{"formula": "SnTiO2Te", "sg": "Pmm2", "case": "at 5 GPa", "xc": "PET-MAD-S 1.6 (machine-learned potential)", "volume per atom [Å³ per atom]": 18.1}
{"formula": "hexagonal Co3W3Ge2Si", "sg": "P-6, #174", "xc": "MACE-MPA-0 (machine-learned potential)", "remark": "without LO-TO splitting", "highest Γ-point phonon frequency [cm^-1]": 396}
{"formula": "MAX-phase Ti2CGe", "xc": "PET-OMat-S (machine-learned potential)", "volume per atom [Å³ per atom]": 13.4}
{"formula": "Ti5Al2C3", "sg": "R-3m", "case": "+0.5% uniaxial strain along [0001]", "xc": "DFT-PBE", "DOS within ~0.2 eV of E_F [states/eV per atom]": 0.321, "energy difference ΔE with respect to the unstrained lattice [meV atom⁻¹]": 0.284, "uniaxial stress (+ tensile, − compressive) [GPa]": 1.306}
{"formula": "berndtite (tin disulfide)", "sg": "P-3m1, #164", "case": "(0001) plane strained biaxially by -1.6%", "xc": "PBE+D3(BJ)", "remark": "without LO-TO splitting", "highest Γ-point phonon frequency [cm^-1]": 346, "experiment": "unstrained SnS2 (P-3m1): highest zone-centre phonon = 339 cm⁻¹ (single crystal, room-temperature far-infrared reflectivity)"}
{"formula": "orthorhombic GeSn2C2", "sg": "Imm2, #44", "xc": "rev-vdW-DF2", "distance from carbon to the furthest atom in its first coordination sphere [Å]": 1.890}
{"formula": "WReO6", "sg": "Pmma", "case": "+1% uniaxial strain along [100]", "xc": "PET-OMAD-S (machine-learned potential)", "energy difference ΔE with respect to the unstrained lattice [meV atom⁻¹]": 0.928, "uniaxial stress (+ tensile, − compressive) [GPa]": 2.236}
{"formula": "cobalt fluoride", "case": "2D form", "xc": "DFT-PBE", "largest local magnetic moment (spin contribution) [μ_B]": 2.585}